Simulation summary

| compound | symmetry | system | theory | theoretical VBM–CBM gap [eV] | measured |
|---|---|---|---|---|---|
| WSeS | Cm | +1% biaxial strain in the (001) plane | PBE+D3(BJ) | 0.89 | WSeS (P3m1): optical gap 1.84 eV (film, 1 layer, photoluminescence band centre) |
| rhombohedral ZrGeO$_{4}$ (zirconium orthogermanate) | R$\bar{3}$m | [1$\bar{1}$00], [0001] shear strain component = +1.2% | HSE06@PBE | 6.27 | - |
| Hg2SnSe4 | I-4 | -2% biaxial strain in the (001) plane | DFT (LDA) | 0.00 | - |
| Ag2ClI | P3m1 | - | GW (G₀W₀@PBE) | 2.01 | - |
| monoclinic GaAlS$_{3}$ | Cm | - | HSE06@PBE | 2.22 | - |
| tetragonal Ba$_{2}$TiSnO$_{6}$ | P4/mmm | +3% isotropic strain within the (110) plane | DFT-PBEsol | 2.00 | - |
| trigonal TiTa$_{2}$Nb$_{3}$N$_{6}$ | P3m1 | +1.6% isotropic strain within the (0001) plane | DFT (LDA) | 0.00 | - |
| β-Ge3N4 | P63/m | - | PBE0@PBE | 4.05 | - |